With r²SCAN, we obtain for Ca2Pd2Al3 [C2/m] a 3d-projected local density of states at the Fermi level per eV per calcium atom of 0.31, a 4d-projected local density of states at the Fermi level per eV per palladium atom of 0.12 and a 3p-projected local density of states at the Fermi level per eV per aluminum atom of 0.40. With r²SCAN, we obtain for AgBiO(SeO4) [C2/c] a m*_DOS (electrons) of 0.76 mₑ, a Nc at 300 K of 1.7e+19 cm⁻³, an energy distance from the lowest conduction band to the next of 0.78 eV, a hole effective mass mp* of 0.62 mₑ, a hole density-of-states effective mass of 2.9 mₑ and a 300 K effective density of valence-band states NV of 1.2e+20 cm⁻³. With r²SCAN, we obtain for Y2RhPt3Ga4 [P-4m2] a shear modulus of elasticity of 23.9 GPa, an E of 67.8 GPa, a Poisson's ratio (μ) of 0.42, a ρ of 10.5 g/cm³, a bulk modulus (K) of 142 GPa and a universal elastic anisotropy index of 4.3. With r²SCAN, we obtain for Ca2YAg3 [P4/mmm] a bulk resistivity times mean free path along the axis where the product is largest of 15.6 ×10⁻¹⁶ Ω m². With r2SCAN+rVV10, we obtain for C9H17NO3 [P21] a computed energy band gap of 5.37 eV. Calculations on YCo2B6 [Immm] with r²SCAN yield an elastic stiffness C44 of 177 GPa, an elastic stiffness C55 of 138 GPa and an elastic stiffness C66 of 169 GPa. Calculations on Zr2Nb2Ru [I4/mmm] with r²SCAN (remark: metallic, and in good metals electrons carry most of the heat) yield a B/G of 2.75, a speed of sound (longitudinal) of 5.22 km s⁻¹, a shear sound velocity of 2.58 km s⁻¹, a Debye-averaged speed of sound of 2.90 km s⁻¹, a T_Debye of 326 K and a minimum lattice contribution to the thermal conductivity of 0.82 W/m·K. Calculations on La3AgAl3Ge2 [P-62m] with r²SCAN yield an elastic stiffness C11 of 80.8 GPa, an elastic stiffness C12 of 67.1 GPa, an elastic stiffness C13 of 52.8 GPa, an elastic stiffness C33 of 144 GPa and an elastic stiffness C44 of 66.4 GPa. Calculations on C9H8O4 [P-1] with r2SCAN+rVV10 yield an E_above_hull of 311 meV per atom, an E_coh of 5.04 eV/atom and a ρ of 1.51 g/cm³. With r2SCAN+U, we obtain for K3MgTi7O16 [P1] a 3p orbital population per K atom (occupied states) of 6.0, an occupied K 3p band center relative to the valence band maximum of -14.49 eV, a 3d orbital population per Ti atom (occupied states) of 2.0, an occupied Ti 3d band center relative to the valence band maximum of -5.63 eV, a 2p orbital population per O atom (occupied states) of 5.0 and an occupied O 2p band center relative to the valence band maximum of -5.01 eV. With r2SCAN+U+rVV10, we obtain for K3NaV2Cl9 [C2/m] a mean Bader atomic volume of potassium of 22.6 Å^3, a mean Bader atomic volume of sodium of 8.0 Å^3, a mean Bader atomic volume of vanadium of 10.0 Å^3 and a mean Bader atomic volume of chlorine of 30.5 Å^3. With r²SCAN, we obtain for Ba3NbF10 [Cmcm] a Vzz(Nb) of -10.3 ×10²¹ V/m², a Nb quadrupolar asymmetry parameter ηQ of 0.30, an absolute value of the nuclear quadrupole coupling constant of niobium of 79.5 MHz and a position of the highest-frequency peak in the niobium NQR spectrum of 13.2 MHz. Calculations on Cs3NaHg2F8 [P-3m1] with r²SCAN yield a computed lowest direct bandgap including spin-orbit interaction of 3.32 eV. Calculations on MnZn2Ga [I4/mmm] with r²SCAN yield a volume per atom of 14.3 Å3/atom. Calculations on CrPd6Sn [P4/mmm] with r²SCAN yield an average QTAIM charge of Cr of 1.02 e, an average QTAIM charge of Pd of -0.32 e and an average QTAIM charge of Sn of 0.88 e. With r²SCAN, we obtain for Sr11In3Al4 [Fm-3m] a shortest Al–Al bond length of 2.72 Å, a nearest-neighbour Sr–Al distance of 3.44 Å, a nearest-neighbour Sr–In distance of 3.56 Å and a shortest Sr–Sr bond length of 3.99 Å. With r²SCAN, we obtain for Ag2AuZn3 [Fmmm] a N(EF) including spin-orbit coupling of 0.21 per eV per atom. With r2SCAN+U, we obtain for Ag2CuAlO4 [P2/m] a 2p orbital population per O atom (occupied states) of 5.1 and an occupied O 2p band center relative to the valence band maximum of -3.77 eV. With HSE, we obtain for (NH4)2SO4 [Pnma] a computed energy band gap of 7.15 eV. With r²SCAN, we obtain for BaCuAl [Pnma] a nearest-neighbour Cu–Al distance of 2.47 Å and a nearest-neighbour Ba–Cu distance of 3.07 Å. With r²SCAN, we obtain for Zr2TlC [P63/mmc] a mean Bader atomic volume of zirconium of 14.5 Å^3, a mean Bader atomic volume of thallium of 30.0 Å^3 and a mean Bader atomic volume of carbon of 15.2 Å^3. Calculations on CuNiTe2 [P-4m2] with r2SCAN+rVV10 yield an elastic stiffness C11 of 78.6 GPa, an elastic stiffness C12 of 28.2 GPa, an elastic stiffness C13 of 26.6 GPa, an elastic stiffness C33 of 48.4 GPa, an elastic stiffness C44 of 15.6 GPa and an elastic stiffness C66 of 21.5 GPa. Calculations on RaAgTeF [P4/nmm] with r2SCAN+rVV10 yield a 2p orbital population per F atom (occupied states) of 5.8 and an occupied F 2p band center relative to the valence band maximum of -5.23 eV. With r2SCAN+rVV10, we obtain for K2Sc2Bi2S [I4/mmm] a bulk resistivity times mean free path along the axis where the product is largest of 110 ×10⁻¹⁶ Ω m². Calculations on InGe2SbTe5 [P3m1] with r2SCAN+rVV10 yield a nearest-neighbour Ge–Te distance of 2.81 Å, a nearest-neighbour In–Te distance of 2.89 Å and a nearest-neighbour Sb–Te distance of 3.00 Å. Calculations on Fe3Rh12Al [P4/mmm] with r²SCAN yield an average QTAIM charge of Fe of 0.79 e, an average QTAIM charge of Rh of -0.37 e and an average QTAIM charge of Al of 2.05 e. With r²SCAN, we obtain for Sr2Rh6P5 [I4/mmm] an absorption cross section per particle volume (C_abs/V) for a small sphere immersed in water, 400 to 700 nm of 20 μm²/μm³ and an absorption cross section per particle volume (C_abs/V) for a small sphere immersed in water, 700 to 1350 nm of 6.7 μm²/μm³. With r2SCAN+SOC, we obtain for HfGeS3 [Pnma] a spin-orbit-induced spin splitting in the valence band of 0.00 meV, a k-linear spin-splitting coefficient of the valence band of 0.00 eV Å, a conduction band spin-splitting energy of 0.00 meV and a CB spin-splitting coefficient α of 0.00 eV Å. With r2SCAN+SOC, we obtain for Ba2SnSbAs [P21/m] a spin-orbit-induced spin splitting in the valence band of 0.00 meV, a k-linear spin-splitting coefficient of the valence band of 0.00 eV Å, a conduction band spin-splitting energy of 0.00 meV and a CB spin-splitting coefficient α of 0.00 eV Å. Calculations on Ca2Ni21B6 [Fm-3m] with r²SCAN yield an elastic stiffness C11 of 302 GPa, an elastic stiffness C12 of 150 GPa and an elastic stiffness C44 of 86.9 GPa. With r2SCAN+U, we obtain for Cs2Zn3PuF12 [C2/m] a Pu magnetic moment of 3.52 Bohr magnetons. With r2SCAN+rVV10, we obtain for C8H12I2Se [C2/c] a volume per atom of 11.4 Å3/atom. When it is measured, the volume is 11.67 Å³/atom (143 K, diffraction).